{"formula": "TlSe-type TlInS2", "sg": "I4/mcm", "xc": "PET-OMAD-S (machine-learned potential)", "mean atomic volume [Å3/atom]": 24.8, "observed": "TlInS2 (P63/mmc): volume 23.63 Å³/atom (diffraction)"}
{"formula": "SnGe2N4", "sg": "#11", "xc": "DFT-r2SCAN", "mean atomic volume [Å3/atom]": 13.7}
{"formula": "CuPt-ordered GaAlAs2", "sg": "#160", "xc": "DFT-PBEsol", "mean atomic volume [Å3/atom]": 23.0}
{"formula": "Au3Cu3In2Sn", "sg": "#156", "xc": "DFT (LDA)", "remark": "doubtful: it relaxed to a cell whose proportions differ from the given one's by over 8%", "mean atomic volume [Å3/atom]": 17.2}
{"formula": "SnSO4", "sg": "Pnma", "xc": "DFT (LDA)", "mean atomic volume [Å3/atom]": 12.5, "observed": "volume 13.87 Å³/atom (diffraction)"}
{"formula": "MgZnTe2", "sg": "#156", "xc": "DFT-PBEsol", "mean atomic volume [Å3/atom]": 30.6}
{"formula": "TiMoCo", "sg": "#46", "xc": "DFT-PBEsol", "mean atomic volume [Å3/atom]": 13.7}
{"formula": "AuScSSe", "sg": "#156", "xc": "PBE+D3(BJ)", "mean atomic volume [Å3/atom]": 23.6}
{"formula": "Zn2TeS", "sg": "#115", "xc": "DFT-PBE", "mean atomic volume [Å3/atom]": 24.6}
{"formula": "CdZnSnGeO6", "sg": "#146", "xc": "DFT-PBE", "mean atomic volume [Å3/atom]": 12.7}
{"formula": "Bi2Sb2S3Te3", "sg": "#8", "xc": "PET-OMat-S+D3(BJ) (machine-learned potential)", "mean atomic volume [Å3/atom]": 28.6}
{"formula": "fluorite-type strontium dichloride", "sg": "#225", "xc": "DFT-PBE", "mean atomic volume [Å3/atom]": 29.5, "observed": "volume 28.23 Å³/atom (diffraction)"}
{"formula": "InAlCTe", "sg": "#160", "xc": "DFT-PBEsol", "mean atomic volume [Å3/atom]": 20.2}
{"formula": "α-quartz silicon(IV) oxide", "sg": "#154", "xc": "Tersoff (force field)", "mean atomic volume [Å3/atom]": 13.7, "observed": "volume 12.56 Å³/atom (diffraction)"}
{"formula": "CdSnI2Br2", "sg": "C2/m", "xc": "DFT (LDA)", "mean atomic volume [Å3/atom]": 33.5}
{"formula": "TaNb", "sg": "#221", "xc": "DFT (LDA)", "mean atomic volume [Å3/atom]": 17.2}
{"formula": "CdZn3SeSTe2", "sg": "Cm", "xc": "DFT-PBE", "mean atomic volume [Å3/atom]": 27.0}
{"formula": "Zn4S2SeTe", "sg": "#6", "xc": "DFT-PBEsol", "mean atomic volume [Å3/atom]": 22.1}
{"formula": "LaMn2Ge2", "sg": "#139", "xc": "MACE-MPA-0 (machine-learned potential)", "mean atomic volume [Å3/atom]": 18.7}
{"formula": "Ta2SiGe", "sg": "#47", "xc": "DFT-PBE", "mean atomic volume [Å3/atom]": 16.4}
{"formula": "Y2AlGaO6", "sg": "#146", "xc": "MACE-MPA-0 (machine-learned potential)", "mean atomic volume [Å3/atom]": 11.0}
{"formula": "Ta5WC6", "sg": "#65", "xc": "DFT-PBE", "mean atomic volume [Å3/atom]": 11.1}
{"formula": "BiSb3Se2Te4", "sg": "#8", "xc": "PET-OMat-S+D3(BJ) (machine-learned potential)", "mean atomic volume [Å3/atom]": 30.4}
{"formula": "Si (elemental silicon)", "xc": "rev-vdW-DF2", "mean atomic volume [Å3/atom]": 20.3, "observed": "volume 20.02 Å³/atom (300 K, diffraction)"}